Within HSE12s, ordered Ba$_{3}$Si$_{0.5}$Ge$_{0.5}$O (I$\bar{4}$2m) (+3% [110] uniaxial strain, lateral dimensions fixed) is found to have a calculated smallest direct gap of 0.241 eV.

Within DD-RSH-CAM, CaLi$_{4}$P$_{2}$ (R$\bar{3}$m) is found to have a calculated smallest direct gap of 2.915 eV.

Na2ZnSnTe4 (I-4) was studied in HSE06, where its calculated smallest direct gap equals 2.032 eV and its hole mass (harmonic mean over directions) equals 0.451 m_e.

Within HSE06+D3, CBrF$_{3}$ (Cmc2$_{1}$) (lattice fixed to that of CClF$_{3}$) is found to have a calculated smallest direct gap of 6.741 eV.

SrMg$_{2}$Te$_{3}$ (P$\bar{3}$m1) was studied in HSE06, where its calculated smallest direct gap equals 2.392 eV and its hole mass (harmonic mean over directions) equals 0.308 m_e.

ordered Cs$_{0.5}$Rb$_{1.5}$PI$_{5}$ (Pmm2) was studied in DD-PBE0, where its calculated smallest direct gap equals 3.258 eV.

In the lab, CaTiO3 (orthorhombic perovskite, Pnma) shows a smallest direct gap of 3.5 eV (Gamma-Gamma, approximate). CaTiO$_{3}$ (Amm2) was studied in HSE06, where its calculated smallest direct gap equals 4.481 eV and its hole mass (harmonic mean over directions) equals 1.220 m_e.

When unstrained AlAs (F-43m) is measured, the smallest direct gap is 3.0 eV (298 K). Within AM05, wurtzite AlAs (uniaxial [0001] strain of +2%) is found to have a calculated smallest direct gap of 1.729 eV.

Within HSE06, Lu$_{2}$YAlO$_{6}$ (R$\bar{3}$) (lattice fixed to that of La$_{2}$YAlO$_{6}$) is found to have a calculated smallest direct gap of 5.285 eV.

CH$_{4}$N$_{2}$S (P2$_{1}$/c) was studied in HSE06+D3, where its calculated smallest direct gap equals 5.650 eV.

Within LDA, double perovskite Cs$_{2}$AgAsCl$_{6}$ (Fm$\bar{3}$m) is found to have a calculated smallest direct gap of 2.169 eV.

Within PBEsol, Al$_{2}$ZnSnN$_{4}$ (Pm) is found to have a calculated smallest direct gap of 0.781 eV.

TiZr3S4Se4 (P3m1) (-0.5% uniaxial strain along [1-100]) was studied in vdW-DF, where its calculated smallest direct gap equals 0.372 eV.

Within r²SCAN+D3(BJ), SnSSe (P63mc) (+2% biaxial strain in the (0001) plane) is found to have a calculated smallest direct gap of 1.362 eV.

Experimentally, V2O5 (Pmmn) has a smallest direct gap of 2.3 eV (powder, diffuse reflectance). shcherbinaite (V$_{2}$O$_{5}$) was studied in revPBE0, where its calculated smallest direct gap equals 4.351 eV.

Measurements on NaSnAs (P63mc) find a smallest direct gap of 0.76 eV (powder, diffuse reflectance). NaSnAs (P6$_{3}$mc) was studied in HSE06, where its calculated smallest direct gap equals 0.968 eV.

Within GLLB-SC, Mg2C (Fm-3m) (+2% uniaxial strain along [111]) is found to have a calculated smallest direct gap of 2.379 eV.

C$_{5}$H$_{4}$O$_{3}$ (P2$_{1}$/c) (at 8 GPa) was studied in HSE06+D3, where its calculated smallest direct gap equals 4.256 eV and its hole mass (harmonic mean over directions) equals 2.861 m_e.

Mo$_{3}$Se$_{2}$S$_{2}$Te$_{2}$ (Cm) was studied in Hartree-Fock, where its calculated smallest direct gap equals 4.709 eV.

Within DD-r²SCANH, Ba3As2S8 (P-3m1) (+1.5% biaxial strain in the (0001) plane, other dimensions held) is found to have a calculated smallest direct gap of 2.857 eV and a median energy of the optical transitions of 7.839 eV.

VCoNiSi3 (R3m) (+2.25% uniaxial strain along [1-100], other dimensions held) was studied in HSE06, where its calculated smallest direct gap equals 1.253 eV and its median energy of the optical transitions equals 2.966 eV.

As measured, NaLiZnS2 (alloy, P-3m1) has a band gap of 3.41 eV (UV-Vis transmission). NaLiZnS$_{2}$ (P3m1) was studied in HSE06, where its calculated smallest direct gap equals 3.036 eV and its hole mass (harmonic mean over directions) equals 0.755 m_e.

Within B3LYP, C$_{5}$H$_{12}$Cl$_{2}$N$_{2}$Pd (P2$_{1}$2$_{1}$2$_{1}$) (at 3 GPa) is found to have a calculated smallest direct gap of 4.068 eV.

Within HSE06@PBE, InF$_{3}$ (R$\bar{3}$c) (lattice fixed to that of IrF$_{3}$) is found to have a calculated smallest direct gap of 6.722 eV.